Al3BN2P2 (P-4m2, tetragonal) (+2.4% biaxial strain parallel to (001)) was studied in QSGW, where its computed band gap E_g equals 1.99 eV.

Within DFT (PBEsol), MnNb2Ta (Immm, orthorhombic) (keeping the HfNb2Mn lattice) is found to have a computed band gap E_g of 0.00 eV.

GaPt5 (Cmmm, orthorhombic) was studied in HSE06 hybrid DFT, where its computed band gap E_g equals 0.00 eV.

Within HSEsol, CdZn2SeTe2 (I-4m2) is found to have a computed band gap E_g of 1.60 eV.

Within DD-r²SCANH, vacancy-ordered double perovskite Cs2HfI6 is found to have a computed band gap E_g of 4.12 eV.

Within DD-PBE0, GaPt2SbZr2 (I-42d, tetragonal) is found to have a computed band gap E_g of 1.31 eV.

ordered YSc0.5In0.5N2 (Pmmm, orthorhombic) (at 10 GPa) was studied in DD-RSH-CAM, where its computed band gap E_g equals 1.73 eV.

Within LDA (VWN), ordered Ta0.25Nb0.75 (P2/m, monoclinic) (keeping the TaMo3 lattice) is found to have a computed band gap E_g of 0.00 eV.

AlGa2N3 (I-4m2, tetragonal) (+1.6% uniaxial strain parallel to [110]) was studied in WC, where its computed band gap E_g equals 2.38 eV. When AlGa2N3 (alloy, P63mc) is measured, the band gap is 4.09 eV (film, photoluminescence peak).

Within GW (G₀W₀@r²SCAN), CaZnP (C2/m) (+2% uniaxial strain along [010]) is found to have a computed band gap E_g of 1.19 eV.

Al7Co (Fm-3m, cubic) (keeping the CoPd7 lattice) was studied in r2SCAN meta-GGA, where its computed band gap E_g equals 0.00 eV.

Within optB88-vdW, Cu2S3Ti (C2/m, monoclinic) (keeping the Cu2HfS3 lattice) is found to have a computed band gap E_g of 0.45 eV.

Within r2SCAN meta-GGA, rocksalt LuSe is found to have a computed band gap E_g of 0.00 eV.

Within vdW-DF2, Ba4BrI4P (C2/m, monoclinic) (-1.6% biaxial strain parallel to (100)) is found to have a computed band gap E_g of 1.54 eV.

ordered NaLaS0.5Se1.5 (P3m1, trigonal) was studied in OFR2, where its computed band gap E_g equals 2.09 eV.

Within mBEEF, GeSb2S4 (R-3m) (-2% biaxial strain in the (0001) plane) is found to have a computed band gap E_g of 0.76 eV.

CdNaO4P (I-4, tetragonal) ((100)-plane biaxial strain: +3%, cell clamped out of plane) was studied in HLE16, where its computed band gap E_g equals 4.70 eV.

Within HSE06 hybrid DFT, AgGaTi2 (Fm-3m, cubic) is found to have a computed band gap E_g of 0.00 eV.

Within HSE06 hybrid DFT, ordered In1.5Al0.5Se3 (R3, rhombohedral) (keeping the In3AlS6 lattice) is found to have a computed band gap E_g of 1.68 eV.

Gd2O7Si2 (C2/m, monoclinic) was studied in r²SCAN+SOC, where its computed band gap E_g equals 4.82 eV.

Within HSE06 hybrid DFT, ordered Sn0.25Si0.75 (P3m1, trigonal) (at 4 GPa) is found to have a computed band gap E_g of 0.41 eV.

Within PBEsol+DMFT, AlVZn2 (P4/mmm, tetragonal) is found to have a computed band gap E_g of 0.00 eV.

Within mBEEF, CuGa5Y (P4/mmm, tetragonal) is found to have a computed band gap E_g of 0.00 eV.

I2Pb (Pnma, orthorhombic) was studied in DFT-LDA, where its computed band gap E_g equals 2.10 eV. When I2Pb (P-3m1) is measured, the band gap is 2.3 eV.

CdCu2Se4Si (Pmn2_1, orthorhombic) (+3% strain along the [010] axis, no transverse cell relaxation) was studied in HSE06 hybrid DFT, where its computed band gap E_g equals 1.51 eV.

Within r²SCAN+D3(BJ), Bi3ScSe6 (R3m, rhombohedral) is found to have a computed band gap E_g of 1.00 eV.

RuSc2Zn2 (I4/mmm, tetragonal) was studied in r²SCAN+D3(BJ), where its computed band gap E_g equals 0.00 eV.

Within AK13, S2TeZn3 (Imm2, orthorhombic) is found to have a computed band gap E_g of 2.42 eV.

Within HSE06 hybrid DFT, ordered In0.6Ga0.2Al0.2N (Cm, monoclinic) is found to have a computed band gap E_g of 1.51 eV.

ordered InAs0.4Sb0.6 (Imm2, orthorhombic) ((001)-plane biaxial strain: -4.5%, cell clamped out of plane) was studied in HSE06 hybrid DFT, where its computed band gap E_g equals 0.42 eV. In experiments on unstrained InAs0.4Sb0.6 (alloy, F-43m), the optical gap is 0.1 eV (298 K, approximate composition of gap minimum; may be raised by Moss-Burstein shift, optical absorption).

AgKPdSr (Amm2, orthorhombic) was studied in DFT-LDA, where its computed band gap E_g equals 0.00 eV.

NiCN2 (R-3m) (-3% biaxial strain in the (0001) plane) was studied in PBEsol+DMFT, where its computed band gap E_g equals 2.75 eV.